Computed values

MACE-MPA-0 (machine-learned potential) run on BaCo2B2 (space group I4/mmm) finished: G_VRH = 47.51 GPa, polycrystalline Young's modulus (Hill) = 118.1 GPa, c11 = 183.6 GPa, c12 = 16.75 GPa, c13 = 39.17 GPa, c33 = 134.4 GPa
MEAM (force field) run on Co₃Pt (space group I4/mmm, no. 139) finished: G_VRH = 79.08 GPa, polycrystalline Young's modulus (Hill) = 211.0 GPa, c11 = 292.1 GPa, c12 = 179.5 GPa, c13 = 172.4 GPa, c33 = 278.2 GPa
PET-MAD-S 1.6 (machine-learned potential) run on BaIr₂Sn₂ (space group P4/nmm, no. 129) finished: G_VRH = 32.73 GPa, polycrystalline Young's modulus (Hill) = 87.90 GPa, c11 = 141.1 GPa, c12 = 62.64 GPa, c13 = 77.92 GPa, c33 = 120.4 GPa
PET-OMAD-S+D3(BJ) (machine-learned potential) run on Ga₂Te₅ (space group C2/m, no. 12) finished: G_VRH = 20.93 GPa, polycrystalline Young's modulus (Hill) = 52.20 GPa, ν (Hill average) = 0.247
PET-MAD-S 1.6 (machine-learned potential) run on MgNbRuAl (space group F-43m) finished: G_VRH = 64.54 GPa, polycrystalline Young's modulus (Hill) = 170.1 GPa, c11 = 212.0 GPa, c12 = 127.3 GPa, c44 = 85.58 GPa, ν (Hill average) = 0.318
r²SCAN run on MnRhCoZn (space group F4̄3m, no. 216) (remark: doubtful) finished: G_VRH = 67.13 GPa, polycrystalline Young's modulus (Hill) = 172.6 GPa, c11 = 179.6 GPa, c12 = 111.3 GPa, c44 = 105.3 GPa, ν (Hill average) = 0.285
HSE run on SnGe₂SiSe₇S (space group P1, no. 1) finished: G_VRH = 12.11 GPa, polycrystalline Young's modulus (Hill) = 29.58 GPa, alloy formation enthalpy from the P2 parent compounds SnGe₂SiSe₈ and SnGe₂SiS₈ = -1.990 meV/atom, ν (Hill average) = 0.221, longitudinal acoustic velocity (polycrystalline average) = 2.837 km s⁻¹, transverse elastic wave velocity in the polycrystal = 1.697 km s⁻¹
PET-MAD-S 1.6 (machine-learned potential) run on Sc₆Cu₅Zn (space group Cmmm, no. 65) finished: G_VRH = 41.66 GPa, polycrystalline Young's modulus (Hill) = 106.7 GPa, ν (Hill average) = 0.281, longitudinal acoustic velocity (polycrystalline average) = 5.116 km s⁻¹, transverse elastic wave velocity in the polycrystal = 2.823 km s⁻¹, ΘD (elastic) = 362.2 K
SevenNet-l3i5 (machine-learned potential) run on RuNbO₄ (space group I4₁md, no. 109) finished: G_VRH = 74.36 GPa, polycrystalline Young's modulus (Hill) = 201.0 GPa, c11 = 457.5 GPa, c12 = 69.29 GPa, c13 = 170.2 GPa, c33 = 302.4 GPa
MACE-MPA-0 (machine-learned potential) run on Hf₂V₂SiGe (space group Cmcm, no. 63) finished: G_VRH = 65.74 GPa, polycrystalline Young's modulus (Hill) = 171.4 GPa, highest zone-center phonon frequency of the computed cell = 347.2 1/cm, alloy formation enthalpy from the I4/mmm parent compounds HfVGe and HfVSi = 1.835 meV/atom, ν (Hill average) = 0.304, longitudinal acoustic velocity (polycrystalline average) = 4.950 km s⁻¹
PET-OMAD-S (machine-learned potential) run on Na₂LaSbTe₂S₂ (space group P2/m, no. 10) finished: G_VRH = 15.85 GPa, polycrystalline Young's modulus (Hill) = 38.62 GPa, highest zone-center phonon frequency of the computed cell = 212.3 1/cm, ν (Hill average) = 0.219, longitudinal acoustic velocity (polycrystalline average) = 3.111 km s⁻¹, transverse elastic wave velocity in the polycrystal = 1.867 km s⁻¹
MACE-MPA-0 (machine-learned potential) run on LaYAgZn (space group F4̄3m, no. 216) finished: G_VRH = 20.48 GPa, polycrystalline Young's modulus (Hill) = 54.24 GPa, c11 = 70.13 GPa, c12 = 42.01 GPa, c44 = 26.36 GPa, ν (Hill average) = 0.324
MACE-MPA-0 (machine-learned potential) run on Zr₂Mo₃Si₄ (space group P2₁/c, no. 14) finished: G_VRH = 97.11 GPa, polycrystalline Young's modulus (Hill) = 247.9 GPa, ν (Hill average) = 0.276, longitudinal acoustic velocity (polycrystalline average) = 6.822 km s⁻¹, transverse elastic wave velocity in the polycrystal = 3.793 km s⁻¹, ΘD (elastic) = 499.9 K
PET-OMAD-S (machine-learned potential) run on Li₃Ag₆Au₂ (space group C2/m, no. 12) finished: G_VRH = 32.48 GPa, polycrystalline Young's modulus (Hill) = 86.46 GPa, highest zone-center phonon frequency of the computed cell = 337.9 1/cm, alloy formation enthalpy from the C2/m parent compounds Li₃Au₈ and Li₃Ag₈ = -18.52 meV/atom, ν (Hill average) = 0.331, longitudinal acoustic velocity (polycrystalline average) = 3.576 km s⁻¹
PET-OMat-S (machine-learned potential) run on La6ZnIn5 (space group Cmmm) finished: G_VRH = 13.15 GPa, polycrystalline Young's modulus (Hill) = 35.96 GPa, ν (Hill average) = 0.367, longitudinal acoustic velocity (polycrystalline average) = 3.062 km s⁻¹, transverse elastic wave velocity in the polycrystal = 1.402 km s⁻¹, ΘD (elastic) = 150.6 K
PET-OMat-S (machine-learned potential) run on InAl₃AsP₃ (space group Pmm2, no. 25) finished: G_VRH = 40.41 GPa, polycrystalline Young's modulus (Hill) = 102.2 GPa, alloy formation enthalpy from the Pmm2 parent compounds InAl₃As₄ and InAl₃P₄ = 4.069 meV/atom, ν (Hill average) = 0.265, Vickers hardness HV from an empirical formula = 6.102 GPa, longitudinal acoustic velocity (polycrystalline average) = 6.172 km s⁻¹
MACE-MPA-0 (machine-learned potential) run on Ta₃Nb₄N₇ (space group P3m1, no. 156) finished: G_VRH = 173.0 GPa, polycrystalline Young's modulus (Hill) = 454.2 GPa, c11 = 665.2 GPa, c12 = 278.1 GPa, c13 = 240.6 GPa, c33 = 787.9 GPa
PET-OMat-S (machine-learned potential) run on MoWRh₆Al₄ (space group I4/mmm, no. 139) finished: G_VRH = 124.2 GPa, polycrystalline Young's modulus (Hill) = 313.5 GPa, highest zone-center phonon frequency of the computed cell = 367.3 1/cm, alloy formation enthalpy from the P4/mmm parent compounds WRh₃Al₂ and MoRh₃Al₂ = -1.717 meV/atom, ν (Hill average) = 0.262, longitudinal acoustic velocity (polycrystalline average) = 6.207 km s⁻¹
MACE-MPA-0 (machine-learned potential) run on Ta₈V₃Mo (space group I4mm, no. 107) finished: G_VRH = 43.64 GPa, polycrystalline Young's modulus (Hill) = 122.2 GPa, highest zone-center phonon frequency of the computed cell = 195.4 1/cm, alloy formation enthalpy from the P4/mmm parent compounds Ta₂Mo and Ta₂V = -0.184 meV/atom, ν (Hill average) = 0.400, longitudinal acoustic velocity (polycrystalline average) = 4.325 km s⁻¹
GGA-PBEsol run on tetragonal KN₃ finished: G_VRH = 13.13 GPa, polycrystalline Young's modulus (Hill) = 33.06 GPa, c11 = 47.33 GPa, c12 = 17.32 GPa, c13 = 11.55 GPa, c33 = 34.26 GPa; vs experimental value: C13 11.7 GPa (ultrasonic), C33 32.3 GPa (ultrasonic)
SevenNet-l3i5 (machine-learned potential) run on LaNb2O6 (space group C2/m) finished: G_VRH = 45.22 GPa, polycrystalline Young's modulus (Hill) = 120.7 GPa, ν (Hill average) = 0.334, longitudinal acoustic velocity (polycrystalline average) = 5.867 km s⁻¹, transverse elastic wave velocity in the polycrystal = 2.928 km s⁻¹, ΘD (elastic) = 399.1 K
PET-MAD-S 1.6 (machine-learned potential) run on YBiMo2N6 (space group C2/c) finished: G_VRH = 36.06 GPa, polycrystalline Young's modulus (Hill) = 92.08 GPa, highest zone-center phonon frequency of the computed cell = 1008 1/cm, alloy formation enthalpy from the C2/c parent compounds YMoN₃ and BiMoN₃ = -11.85 meV/atom, ν (Hill average) = 0.277, longitudinal acoustic velocity (polycrystalline average) = 4.357 km s⁻¹
MACE-MPA-0 (machine-learned potential) run on HgAsP (space group R3m, no. 160) finished: G_VRH = 10.12 GPa, polycrystalline Young's modulus (Hill) = 26.21 GPa, c11 = 77.69 GPa, c12 = 30.86 GPa, c13 = 10.39 GPa, c33 = 12.59 GPa
MEAM (force field) run on CoNi₄Al₅ (space group C2/m, no. 12) (remark: doubtful: it relaxed to a cell whose proportions differ from the given one's by over 8%) finished: G_VRH = 50.10 GPa, polycrystalline Young's modulus (Hill) = 135.8 GPa, ν (Hill average) = 0.356, longitudinal acoustic velocity (polycrystalline average) = 6.146 km s⁻¹, transverse elastic wave velocity in the polycrystal = 2.909 km s⁻¹, ΘD (elastic) = 425.4 K
PET-OMAD-S (machine-learned potential) run on MgYPdAu (space group F4̄3m, no. 216) finished: G_VRH = 20.63 GPa, polycrystalline Young's modulus (Hill) = 57.57 GPa, c11 = 121.0 GPa, c12 = 77.28 GPa, c44 = 19.83 GPa, ν (Hill average) = 0.396
SevenNet-l3i5 (machine-learned potential) run on Y₃Pd₂Mg (space group P4/mmm, no. 123) finished: G_VRH = 16.01 GPa, polycrystalline Young's modulus (Hill) = 44.18 GPa, c11 = 95.49 GPa, c12 = 54.75 GPa, c13 = 48.76 GPa, c33 = 67.29 GPa
PET-MAD-S 1.6 (machine-learned potential) run on Pb8Bi4IBr3 (space group R-3m) finished: G_VRH = 11.42 GPa, polycrystalline Young's modulus (Hill) = 30.54 GPa, c11 = 50.68 GPa, c12 = 19.73 GPa, c13 = 26.39 GPa, c33 = 35.95 GPa
PET-OMat-S (machine-learned potential) run on ordered Ag₂Te₀.₅S₂.₅ (space group I4/m, no. 87) finished: G_VRH = 16.93 GPa, polycrystalline Young's modulus (Hill) = 46.28 GPa, c11 = 67.88 GPa, c12 = 40.43 GPa, c13 = 51.65 GPa, c33 = 130.7 GPa
SevenNet-l3i5 (machine-learned potential) run on SrAu₂Cu (space group R3̄m, no. 166) finished: G_VRH = 20.92 GPa, polycrystalline Young's modulus (Hill) = 56.37 GPa, c11 = 103.6 GPa, c12 = 53.87 GPa, c13 = 43.09 GPa, c33 = 76.44 GPa
r²SCAN run on WS₃ (space group Pm3̄m, no. 221) finished: G_VRH = 45.07 GPa, polycrystalline Young's modulus (Hill) = 117.9 GPa, c11 = 229.5 GPa, c12 = 38.69 GPa, c44 = 25.83 GPa, ν (Hill average) = 0.308
PET-MAD-S 1.6 (machine-learned potential) run on Sc₂ZrAl₆ (space group P6/mmm, no. 191) finished: G_VRH = 65.21 GPa, polycrystalline Young's modulus (Hill) = 156.9 GPa, c11 = 182.9 GPa, c12 = 56.50 GPa, c13 = 48.89 GPa, c33 = 129.8 GPa
PET-OMat-S (machine-learned potential) run on La₃YRu₄Pb₄Si₄ (space group Cm, no. 8) finished: G_VRH = 29.64 GPa, polycrystalline Young's modulus (Hill) = 79.87 GPa, highest zone-center phonon frequency of the computed cell = 403.1 1/cm, alloy formation enthalpy from the P21/m parent compounds LaRuPbSi and YRuPbSi = 4.871 meV/atom, ν (Hill average) = 0.347, longitudinal acoustic velocity (polycrystalline average) = 3.845 km s⁻¹